DFT results

Task: estimate the HSE06 hybrid DFT result for the (111) Ga3 Mg1 surface (Pm-3m, No. 221) (t_film = 9.5 Å).
Answer: calculated band gap 0.00 eV

Task: estimate the HSE06 hybrid DFT result for Ti3RhCo5Ir3 (P2/m).
Answer: calculated band gap 0.00 eV

Q: What does sX-LDA give for the (110) H6 Pt1 Rb2 surface (Fm-3m, No. 225) (t_film = 11.9 Å)?
A: The calculated band gap is 4.20 eV.

Q: What does HSE06 hybrid DFT give for the (001) Au1 In2 Yb1 surface (Cmcm, No. 63) (t_film = 7.5 Å)?
A: The calculated band gap is 0.00 eV.

Q: What does HSE06 hybrid DFT give for the (100) Pd1 V1 surface (P4/nmm, No. 129) (t_film = 13.8 Å)?
A: The calculated band gap is 0.00 eV.

Q: What does GGA-PBEsol give for N3 Nb2 Ti1 (P-6m2, No. 187)?
A: The calculated band gap is 0.00 eV.

Q: What does GGA-PBEsol give for a (10-11)-oriented slab of Mg1 Zr2 (around 14 Å in thickness)?
A: The calculated band gap is 0.00 eV.

Q: What does r²SCAN+D3(BJ) give for a 2D sheet of Ga2 S1 Se1 (R3m, No. 160) (1 ML)?
A: The calculated band gap is 2.68 eV.

Task: estimate the HSE03 result for the (110) Cu1 Ta2 W1 surface (P4/mmm, No. 123) (t_film = 6.9 Å).
Answer: calculated band gap 0.00 eV

Task: estimate the HSE03 result for the (010) TiSi2-type RuAl2 surface (t_film = 12.0 Å).
Answer: calculated band gap 0.00 eV
When bulk RuAl2 (Fddd) is measured, the band gap is 0.3 eV (polycrystal, 95% dense, Arrhenius fit of resistivity above 500 K).

Task: estimate the r²SCAN+D4 result for the (11-20) Al1 In3 P4 surface (R-3m, No. 166) (t_film = 3.8 Å) (remark: doubtful: the gap is so narrow that the bands may be crossed or inverted).
Answer: calculated band gap 0.10 eV
In experiments on Al1 In3 P4 (alloy, P63mc), the band gap is 2.05 eV (nanostructure, 300 K, cathodoluminescence).

Q: What does HSE06 hybrid DFT give for the (100) Be1 Se3 Te2 Zn4 surface (Imm2, No. 44) (t_film = 6.1 Å)?
A: The calculated band gap is 2.23 eV.